First-principles data

- V2CoRh9 in P4/mmm: r2SCAN meta-GGA atomic volume 13.4 Å³/atom
- InNi6Te2 in I4mm, No. 107: r2SCAN meta-GGA atomic volume 15.1 Å³/atom
- GaTi4SiN2 in P-6m2, No. 187: r2SCAN meta-GGA atomic volume 12.6 Å³/atom
- PuCuSrSe3 in Cmcm, No. 63: r2SCAN+rVV10 atomic volume 24.9 Å³/atom
- Ce2Zn17 in R-3m: r2SCAN meta-GGA atomic volume 16.0 Å³/atom; vs observed: volume 16.68 Å³/atom (diffraction)
- TaAg2LaBa2O8 in P4/mmm, No. 123: r2SCAN meta-GGA atomic volume 14.8 Å³/atom
- RbNI in P21/c, No. 14: r2SCAN+rVV10 atomic volume 45.0 Å³/atom
- Ag2Mg15Ba2 in R-3m, No. 166: r2SCAN meta-GGA atomic volume 25.6 Å³/atom
- La3SbPO in P21/m: r2SCAN+rVV10 atomic volume 29.1 Å³/atom
- GaPdSr in Pnma, No. 62: r2SCAN meta-GGA atomic volume 22.3 Å³/atom
- Cd2RaP2 in P-3m1, No. 164: r2SCAN+rVV10 atomic volume 26.4 Å³/atom
- NaCr3S5 in C2/m: r2SCAN meta-GGA atomic volume 18.6 Å³/atom
- Ce2O9P2 in Cmce, No. 64: r2SCAN meta-GGA atomic volume 15.6 Å³/atom
- Au2Pd7Y3 in R-3m, No. 166: r2SCAN meta-GGA atomic volume 18.6 Å³/atom
- Ca2Pt3Al4Si in P-4m2: r2SCAN meta-GGA atomic volume 18.6 Å³/atom
- Zn3Ag2Pd in Cmmm, No. 65: r2SCAN meta-GGA atomic volume 15.0 Å³/atom
- InRu3V2 in P4/mmm, No. 123: r2SCAN meta-GGA atomic volume 14.5 Å³/atom
- Cu3MgV4O14 in P1: r2SCAN+U atomic volume 13.4 Å³/atom
- NbS2ICl in P-1: r2SCAN+rVV10 atomic volume 25.2 Å³/atom
- Ge2W9O27 in Cm: r2SCAN+U atomic volume 14.4 Å³/atom
- CuNaRbF6 in Ima2, No. 46: r2SCAN meta-GGA atomic volume 14.8 Å³/atom
- Nd2LaNa3Se6 in C2/m, No. 12: r2SCAN+rVV10 atomic volume 27.2 Å³/atom
- Ga2CaSe4 in Cccm, No. 66: r2SCAN+rVV10 atomic volume 24.9 Å³/atom; vs observed: Ga2CaSe4 (Fddd): volume 25.00 Å³/atom (diffraction)
- MgO2F2 in C2/m, No. 12: r2SCAN+rVV10 atomic volume 13.0 Å³/atom
- Ni14VNb in P4/mmm, No. 123: r2SCAN meta-GGA atomic volume 11.0 Å³/atom
- CrNiMg30O32 in P4/mmm, No. 123: r2SCAN+U atomic volume 9.3 Å³/atom
- C2H4CdIN5 in P21/c: r2SCAN+rVV10 atomic volume 13.4 Å³/atom; vs observed: volume 13.88 Å³/atom (293 K, diffraction)
- Na4Al3TaP6O24 in P1, No. 1: r2SCAN meta-GGA atomic volume 11.8 Å³/atom
- CuCa2Sr in Cmcm, No. 63: r2SCAN meta-GGA atomic volume 35.5 Å³/atom
- IrSrNaCl6 in P-31c, No. 163: r2SCAN+rVV10 atomic volume 25.3 Å³/atom
- InZnTlS3 in P21/m, No. 11: r2SCAN+rVV10 atomic volume 23.9 Å³/atom
- Mg3InGa3 in C2/m: r2SCAN meta-GGA atomic volume 21.1 Å³/atom